Q: What does revPBE give for the (010) surface of InGaAlAs3 (space group Cm) (4.1 Å film)?
A: The EA is 3.35 eV.

Task: estimate the MACE-MPA-0 (machine-learned potential) result for Mg9Zn2CdO12 (space group C2/m).
Answer: average volume per atom 10.1 Å^3/atom

Q: What does SevenNet-0 (machine-learned potential) give for YScIn4Al2N8 (space group Fmm2)?
A: The ω_max(Γ) of the simulation cell is 626.5 1/cm.

Q: What does DFT-PBE give for Al2TaNbO8 (space group Cmmm)?
A: The hole effective mass mh* harmonically averaged over directions is 1.654 m0.

Q: What does DFT-PBEsol give for BiRuAl2O6 (space group R3)?
A: The maximum local spin moment is 0.746 Bohr magnetons.

Q: What does DFT-PBEsol give for a neutral O vacancy (V_O) (next to 1 Sn and 1 Ti) in Ba2SnTiO6 (space group Amm2) (periodic cell with 30 atoms)?
A: The calculated largest gap near EF is 1.096 eV and the calculated electronic gap between occupied and empty levels is 1.096 eV.

Q: What does DFT (LDA) give for a (111) film of PdAu3 (about 9 Å thick)?
A: The WF is 5.67 eV.

Q: What does SevenNet-l3i5 (machine-learned potential) give for Zr4TaC5 (space group I4/mmm)?
A: The K0 is 238 GPa.

Task: estimate the DFT-PBEsol result for P substituting for S (site 4 of 4) in HfTiS4 (space group Pc) (1 in 16) (remark: doubtful: the moment doesn't fit the electron count, so bands are partly filled on this k-mesh).
Answer: total magnetic moment per cell 0.741 Bohr magnetons and maximum local spin moment 0.129 Bohr magnetons

Task: estimate the PBE+D3 result for a (10-10)-oriented surface of zincite (ZnO) (11.4 Å thick film) (remark: doubtful: it includes the strain energy of another functional's geometry).
Answer: surface energy σ 1.15 J/m^2

Task: estimate the DFT-PBE result for the (11-20) surface of ZnHgSeTe (space group R3m) (4.4 Å film).
Answer: average nearest-neighbour interatomic distance 2.537 Å, distance between the top and bottom atomic planes of the slab 3.077 Å and minimum atomic pair distance r_min 2.407 Å

Q: What does AM05 give for a (100)-oriented surface of orthorhombic ZnSiN2 (space group Pna21) (13.1 Å thick film)?
A: The IP is 5.47 eV.

Task: estimate the SCAN result for a neutral In vacancy (V_In) in ordered In0.25Al0.75N (space group P3m1) (32-atom cell, chemical potentials of the pure elements) (remark: doubtful: it includes the strain energy of another functional's geometry).
Answer: formation energy 5.24 eV

Task: estimate the PET-OMat-S (machine-learned potential) result for FeB4 (space group Pnnm).
Answer: formation energy from the elements -0.18 eV atom⁻¹

Task: estimate the LDA (VWN) result for TiCoGe (space group P-62m).
Answer: mean density of states in a window of roughly ±0.4 eV centred on EF 0.848 states/eV per atom and maximum local spin moment 0.000 Bohr magnetons

Task: estimate the vdW-DF-C09 result for a (110) film of CoSi2 (ca. 9 Å thick, outermost silicon exchanged for molybdenum).
Answer: net magnetization 0.03 μ_B/atom

Q: What does DFT-PBEsol give for ordered Mg0.25Zn0.75Cl2 (space group P1)?
A: The formation energy from the elements is -1.32 eV atom⁻¹.

Q: What does DFT-PBE give for a (110)-oriented surface of Fe4Co (space group I4/m) (13.5 Å thick film)?
A: The WF is 4.04 eV.

Task: estimate the DFT-PBE result for inverse Heusler Mn2RuSi (remark: doubtful).
Answer: calculated band gap 0.00 eV

Task: estimate the BLYP result for neutral interstitial Mg (Mg_i) in Mg4AlSb (space group R-3m) (periodic cell with 24 atoms) (remark: doubtful).
Answer: mean density of states in a window of roughly ±0.4 eV centred on EF 0.268 states/eV per atom

Q: What does DFT-PBE give for a (010)-oriented surface of ordered Cd0.6Zn0.4S (space group Cm) (6.0 Å thick film)?
A: The average nearest-neighbour interatomic distance is 2.389 Å, the distance between the top and bottom atomic planes of the slab is 4.472 Å and the minimum atomic pair distance r_min is 2.274 Å.

Q: What does r²SCAN+rVV10 give for a sheet of Bi2Te3 (space group R-3m) (2 layers)?
A: The EA is 4.37 eV.
In the lab, Bi2Te3 (R-3m) shows an electron affinity of 5.2 eV.

Q: What does PET-OMAD-S (machine-learned potential) give for the (10-11) surface of LaAu2 (space group P6/mmm) (13.5 Å film)?
A: The surface energy σ is 0.72 J/m^2.

Q: What does PBE+D3(BJ) give for a (0001)-oriented surface of rh-In2O3 (4.9 Å thick film)?
A: The calculated band gap is 1.23 eV.
Measurements on bulk In2O3 (rhombohedral (corundum-type), from the matched diffraction card and hexagonal indexing, R-3c) find an optical gap of 3.08 eV (powder, UV-visible absorption).